When ordered NbAs0.5P0.5 (Imm2) is calculated with revPBE+SOC (remark: doubtful), the density of states within about 0.2 eV of the Fermi energy is 0.170 states/eV per atom and the average electron speed at the Fermi level is 3.080 10⁵ m/s. We ran PBE on wurtzite lithium iodide and found that its mean atomic volume is 33.6 A^3/atom. As measured, LiI (Fm-3m) has a volume of 27.00 Å³/atom (diffraction). We ran r2SCAN on rock-salt KCl (Fm-3m) and found that its mean atomic volume is 31.2 A^3/atom. Experiment gives it a volume of 31.15 Å³/atom (diffraction). When ScLa (Pmma) is calculated with PBEsol, the calculated band gap is 0.00 eV. When scandium niobate (I41/a) is calculated with PBEsol, the calculated band gap is 3.35 eV. Measurements on ScNbO4 (P2/c) find an optical gap of 4.8 eV (from a fit with excitons, not a Tauc plot, at room temperature, by diffuse reflectance, on a powder). We ran HSE03 on the (10-10) surface of wurtzite InP (P63mc) (14.5 Å film) and found that its calculated band gap is 1.40 eV. In experiments on InP (P63mc), the band gap is 1.42 eV (nanostructure, 300 K, photoluminescence). When GaNaSe2 (I4/mcm) is calculated with PBE, the formation energy is -0.84 eV per atom. We ran SevenNet-0 (machine-learned potential) on HgCd4MgSe4S2 (Cm) and found that its G_H is 14.21 GPa, its VRH-averaged elastic modulus E is 38.66 GPa, its largest normal-mode wavenumber at the simulation cell's Brillouin-zone center is 262.2 cm-1, its excess enthalpy over a mechanical mixture of Cm MgCd4HgSe6 and Cm MgCd4HgS6 is 12.09 meV atom⁻¹, its Poisson's ratio ν_H in the Hill approximation is 0.360 and its longitudinal sound velocity v_l (polycrystalline) is 3.554 km/s. We ran PBE on the (11-20) facet of wurtzite cadmium sulfide (P63mc) (8.3-Å-thick slab) and found that its electron affinity (EA) is 4.20 eV. Experiment gives CdS (P63mc) an electron affinity of 4.6 eV. We ran rVV10 on ordered Sn0.5Ge0.5Se (Pmn21) and found that its lattice constant a is 4.086 angstrom, its b lattice parameter is 11.52 angstrom and its c is 4.580 angstrom. We ran PBE on ordered WS0.5Se1.5 (P3m1) and found that its calculated width of the largest electronic gap close to E_F is 0.807 eV and its calculated highest occupied to lowest unoccupied eigenvalue gap is 0.807 eV. We ran PBE on ordered Si0.5Sn0.5 (R-3m) and found that its density of states within about 0.2 eV of the Fermi energy is 0.233 states/eV per atom. When Sc3B5As7P (Pm) is calculated with PBEsol, the density of states within about 0.4 eV of the Fermi energy is 0.279 states/eV per atom and the excess enthalpy over a mechanical mixture of Pm Sc3B5As8 and Pm Sc3B5P8 is 8.240 meV atom⁻¹. When neutral interstitial Cd (Cd_i) in ordered CdS0.5Se0.5 (R-3m) (28-atom host supercell) is calculated with PBEsol, the density of states within about 0.4 eV of the Fermi energy is 0.104 states/eV per atom. When the (010) facet of ordered W0.25Mo0.75 (Cmmm) (11.1-Å-thick slab) is calculated with LDA, the vacuum work function is 4.84 eV. We ran LDA on boron nitride (P-6m2) and found that its calculated lowest direct band-gap energy E_dir is 4.274 eV. Experimentally, BN (hexagonal (layered), P63/mmc) has a smallest direct gap of 6.42 eV (film, 300 K, photocurrent excitation spectroscopy). We ran rev-vdW-DF2 on Ge2Sc2Se5 (P-3m1) and found that its calculated lowest direct band-gap energy E_dir is 0.778 eV. When a Sn dopant on a B site (SnB) (3-fold site) in alpha-bismuth triborate (substitution level 1/12) is calculated with r2SCAN, the ΔE_sub is 4.80 eV. When a Zn dopant on a Cu site (ZnCu) (site 1 of 2) in SnCu2CaSe4 (I-4) (substitution level 1/8) is calculated with MACE-MPA-0 (machine-learned potential), the ΔE_sub is -0.64 eV. We ran PBE+D3(BJ) on WSSe (Cm) and found that its lattice constant a is 25.63 angstrom, its b lattice parameter is 3.216 angstrom, its c is 5.564 angstrom, its density ρ is 8.747 g/cm^3, its average nearest-neighbor distance ⟨d_NN⟩ is 2.450 angstrom and its angle β between the conventional lattice vectors a and c is 102.5 °. We ran r2SCAN on luzonite-type In0.25Ga0.75As and found that its lattice constant a is 5.779 angstrom, its density ρ is 5.366 g/cm^3, its average nearest-neighbor distance ⟨d_NN⟩ is 2.488 angstrom and its mean Ga–neighbor distance (4 nearest neighbors) is 2.472 angstrom. When ordered Si0.5Ge0.5 (R-3m) is calculated with LDA, the formation energy is 0.01 eV per atom. We ran PBE+D3(BJ) on a sheet of SnPtSe4 (C2/m) (1 layer) and found that its electron affinity (EA) is 4.64 eV. We ran PBEsol+D3(BJ) on a neutral Sb vacancy (site 3 of 4) in Ga3PSb2 (P3m1) (36-atom cell, from the pure elements) (remark: doubtful: it includes the strain energy of another functional's geometry) and found that its E_f is 2.92 eV.